Simulation summary

Crystal & Space group & Method & Result & lab value \\
\hline
Tb4GaSbS9 & Aea2 & r2SCAN+D3 & lattice constant a 13.469 Å; lattice constant b 13.807 Å; lattice constant c 14.031 Å & a = 13.53, b = 13.85, c = 14.05 Å (293 K, diffraction, on the paper's own axes) \\
cubic Laves phase HfZn₂ & - & optB88-vdW & lattice constant a 7.318 Å & a = 7.32 Å (diffraction) \\